Calculated properties

BaSn(OH)$_{6}$ (barium tin hydroxide) in P2$_{1}$/c, no. 14 by r2SCAN meta-GGA -> ε$_{inf}$ 2.81, ε$_{ion}$ 6.26, n 1.68, linear birefringence 0.016, sub-bandgap reflectance 0.064, electronic part of the polarisability (α$_{el}$) 13.0 Å³ per formula unit
CaSnSiO$_{5}$ in C2/c, no. 15 by r2SCAN meta-GGA -> ε$_{inf}$ 3.21, ε$_{ion}$ 15.1, n 1.79, linear birefringence 0.048, sub-bandgap reflectance 0.080, electronic part of the polarisability (α$_{el}$) 9.92 Å³ per formula unit; vs experimental value: refractive index 1.784 (malayaite, at 589 nm, single value given for biaxial mineral)
CuInSiSe$_{4}$ in I$\bar{4}$, no. 82 by r²SCAN and r²SCAN+rVV10 -> ε$_{inf}$ 7.55, ε$_{ion}$ 2.58, n 2.75, linear birefringence 0.014, sub-bandgap reflectance 0.217, electronic part of the polarisability (α$_{el}$) 28.2 Å³ per formula unit
SrMnF$_{6}$ in R$\bar{3}$, no. 148 by r²SCAN+U and HSE06 -> ε$_{inf}$ 2.30, ε$_{ion}$ 3.59, n 1.52, linear birefringence 0.015, sub-bandgap reflectance 0.042, electronic part of the polarisability (α$_{el}$) 8.36 Å³ per formula unit
PtGeS in Pca2$_{1}$, no. 29 by r2SCAN meta-GGA -> ε$_{inf}$ 15.8, ε$_{ion}$ 4.94, n 3.97, linear birefringence 0.078, sub-bandgap reflectance 0.358, electronic part of the polarisability (α$_{el}$) 10.2 Å³ per formula unit
MgCd$_{7}$O$_{8}$ in P3m1, no. 156 by r2SCAN meta-GGA -> ε$_{inf}$ 5.64, ε$_{ion}$ 4.86, n 2.38, linear birefringence 0.060, sub-bandgap reflectance 0.166, electronic part of the polarisability (α$_{el}$) 36.3 Å³ per formula unit
K$_{2}$PdP$_{2}$ in Cmcm, no. 63 by r²SCAN and r²SCAN+rVV10 -> ε$_{inf}$ 6.85, ε$_{ion}$ 4.06, n 2.62, linear birefringence 0.907, sub-bandgap reflectance 0.200, electronic part of the polarisability (α$_{el}$) 20.3 Å³ per formula unit
MgZnTe2 in I-42d by HSE06 hybrid DFT -> ε$_{inf}$ 6.03, n 2.46, linear birefringence 0.011, sub-bandgap reflectance 0.178, electronic part of the polarisability (α$_{el}$) 18.4 Å³ per formula unit
alpha-SnSe in Pnma by HSE06 hybrid DFT -> ε$_{inf}$ 14.5, n 3.81, linear birefringence 0.247, sub-bandgap reflectance 0.341, electronic part of the polarisability (α$_{el}$) 10.6 Å³ per formula unit; vs experimental value: electronic permittivity 16 (single crystal, along c, 295 K, far-infrared reflectance), refractive index 3.595 (extrapolated to infinite wavelength)
KTb$_{2}$CuS$_{4}$ in Cmcm, no. 63 by HSE06 hybrid DFT -> ε$_{inf}$ 5.45, n 2.33, linear birefringence 0.180, sub-bandgap reflectance 0.160, electronic part of the polarisability (α$_{el}$) 26.1 Å³ per formula unit
TaO$_{2}$ (tantalum dioxide) in I4$_{1}$/a, no. 88 by r2SCAN meta-GGA -> ε$_{inf}$ 9.11, ε$_{ion}$ 21.1, n 3.02, linear birefringence 0.046, sub-bandgap reflectance 0.252, electronic part of the polarisability (α$_{el}$) 6.12 Å³ per formula unit
BiNiRhO$_{6}$ in P4$_{2}$nm, no. 102 by HSE06 hybrid DFT -> ε$_{inf}$ 10.6, n 3.26, linear birefringence 0.252, sub-bandgap reflectance 0.282, electronic part of the polarisability (α$_{el}$) 18.8 Å³ per formula unit
Ga$_{2}$Se$_{2}$S in Cc, no. 9 by HSE06 hybrid DFT -> ε$_{inf}$ 5.97, n 2.44, linear birefringence 0.068, sub-bandgap reflectance 0.176, electronic part of the polarisability (α$_{el}$) 18.1 Å³ per formula unit
stannite Cu$_{2}$BeSnS$_{4}$ by r2SCAN meta-GGA -> ε$_{inf}$ 8.93, ε$_{ion}$ 2.45, n 2.99, linear birefringence 0.030, sub-bandgap reflectance 0.249, electronic part of the polarisability (α$_{el}$) 25.4 Å³ per formula unit
Hg2ZnS3 in P3m1 by r2SCAN meta-GGA -> ε$_{inf}$ 8.47, ε$_{ion}$ 8.21, n 2.91, linear birefringence 0.024, sub-bandgap reflectance 0.239, electronic part of the polarisability (α$_{el}$) 24.3 Å³ per formula unit
CsV(SO$_{4}$)$_{2}$ in P$\bar{3}$, no. 147 by HSE06 hybrid DFT -> ε$_{inf}$ 2.63, n 1.62, linear birefringence 0.041, sub-bandgap reflectance 0.056, electronic part of the polarisability (α$_{el}$) 15.4 Å³ per formula unit
Co$_{2}$P$_{2}$O$_{7}$ (cobalt(II) pyrophosphate) in P$\bar{1}$, no. 2 by PBEsol+U -> ε$_{inf}$ 3.55, ε$_{ion}$ 6.59, n 1.88, linear birefringence 0.044, sub-bandgap reflectance 0.094, electronic part of the polarisability (α$_{el}$) 13.0 Å³ per formula unit
GeF2 in P212121 by HSE06 hybrid DFT -> ε$_{inf}$ 2.95, n 1.72, linear birefringence 0.067, sub-bandgap reflectance 0.070, electronic part of the polarisability (α$_{el}$) 4.30 Å³ per formula unit
KGaH4 in Pnma by r2SCAN meta-GGA -> ε$_{inf}$ 2.71, ε$_{ion}$ 4.01, n 1.65, linear birefringence 0.009, sub-bandgap reflectance 0.060, electronic part of the polarisability (α$_{el}$) 7.70 Å³ per formula unit
Mg$_{2}$In$_{2}$Se$_{4}$S in P$\bar{3}$m1, no. 164 by HSE06 hybrid DFT -> ε$_{inf}$ 5.92, n 2.43, linear birefringence 0.044, sub-bandgap reflectance 0.174, electronic part of the polarisability (α$_{el}$) 33.1 Å³ per formula unit
CsCr$_{5}$S$_{8}$ in C2/m, no. 12 by r²SCAN and HSE06 -> ε$_{inf}$ 7.68, ε$_{ion}$ 4.01, n 2.77, linear birefringence 0.322, sub-bandgap reflectance 0.221, electronic part of the polarisability (α$_{el}$) 44.5 Å³ per formula unit
Sm$_{2}$ThS$_{5}$ in Pnma, no. 62 by HSE06 hybrid DFT -> ε$_{inf}$ 7.00, n 2.65, linear birefringence 0.029, sub-bandgap reflectance 0.204, electronic part of the polarisability (α$_{el}$) 29.4 Å³ per formula unit
HfTiO$_{4}$ (hafnium titanate) in P$\bar{1}$, no. 2 by HSE06 hybrid DFT -> ε$_{inf}$ 4.89, n 2.21, linear birefringence 0.117, sub-bandgap reflectance 0.142, electronic part of the polarisability (α$_{el}$) 8.77 Å³ per formula unit; vs experimental value: HfTiO4 (orthorhombic, Pbcn): refractive index 2.08 (film, at 550 nm, as deposited, XPS Hf:Ti 0.48:0.52)
SrLaAgTeSe$_{2}$ in Cmcm, no. 63 by HSE06 hybrid DFT -> ε$_{inf}$ 6.30, n 2.51, linear birefringence 0.157, sub-bandgap reflectance 0.185, electronic part of the polarisability (α$_{el}$) 27.3 Å³ per formula unit